Calculated properties

| Formula | Space group | System | experiment | Method | Remark | Result |
|---|---|---|---|---|---|---|
| GaBSb2 | P-4m2, #115 | neutral Sb antisite on the Ga site, 64-atom cell | - | DFT (PBE) | - | mean outward NN displacement Δr around the defect 0.228 Å; maximum host-atom displacement Δr_max 0.229 Å |
| PtNiGe2 | Pmc2_1, #26 | (0 1 0) surface plane, 17.9 Å film | - | DFT (PBEsol) | - | surface energy per unit area 1.94 J m⁻² |
| Se | Pbam | (110) surface, 10.9 Å film | - | r2SCAN+D4 | doubtful | density of states within about 0.2 eV of the Fermi energy 0.404 states/eV per atom |
| HfZr4N5 | R-3m, #166 | O atom occupying a N lattice site (site 3 of 3), 20% O | - | revTPSS | - | density of states within about 0.4 eV of the Fermi energy 0.344 states/eV per atom |
| LaCuOS | P4/nmm, #129 | (1 0 0) surface plane, 4.0 Å film | - | DFT (PBE) | - | surface energy per unit area 0.66 J m⁻² |
| Ba2ZrTaO6 | Fm-3m, #225 | - | - | DFT-LDA | - | formation energy per atom -3.65 eV per atom |
| rutile SnO2 | - | (1 1 0) surface plane, 13.5 Å film | - | TPSS | doubtful: it includes the strain energy of another functional's geometry | surface energy per unit area 1.08 J m⁻² |
| Pt4SiGe3 | Pm, #6 | - | - | PET-OMat-S (machine-learned potential) | - | polycrystalline transverse sound velocity 1.857 km s⁻¹; elastic-constant Debye temperature T_D 244.9 K |
| AgAl3 | P2/c, #13 | (0 0 1) surface plane, 12.1 Å film | - | DFT (PBE) | doubtful | density of states within about 0.2 eV of the Fermi energy 0.436 states/eV per atom |
| ZnAlGaSe4 | I-4 | - | - | DFT (PBE) | - | reciprocal of the direction-averaged inverse hole effective mass 0.365 m₀; ΔE_mix vs. I-4 ZnAl2Se4 and I-4 ZnGa2Se4 1.372 meV per atom |
| LaYO3 | P3m1, #156 | (11-20) surface plane, 7.6 Å film | - | DFT (PBE) | - | computed E_g 2.80 eV |
| MnP-type NiSi | - | (1 0 0) surface plane, 10.2 Å film | - | r2SCAN meta-GGA | - | D(E_F) 0.459 states/eV per atom |
| Au2In2SnSb | Pmm2 | Zn substituting for In (site 1 of 4), 1 in 8 | - | DFT (PBEsol) | - | density of states within about 0.4 eV of the Fermi energy 0.380 states/eV per atom |
| Zn2SSe | R3m, #160 | neutral S vacancy defect, 28-atom cell | - | PBE0@PBE | - | computed widest DOS gap near the Fermi level E_F 3.290 eV; computed occupied-unoccupied gap 3.290 eV |
| ZrTiO4 | Pmn2_1, #31 | - | ZrTiO4 (alloy, Pbcn): band gap 3.65 eV (diffuse reflectance at room temperature) | optB88-vdW | - | computed E_g 3.38 eV |
| InAlPSb | R3m | neutral In vacancy, 28-atom cell | - | DFT (PBEsol) | - | largest single-site spin moment (m_max) 0.101 μ_B |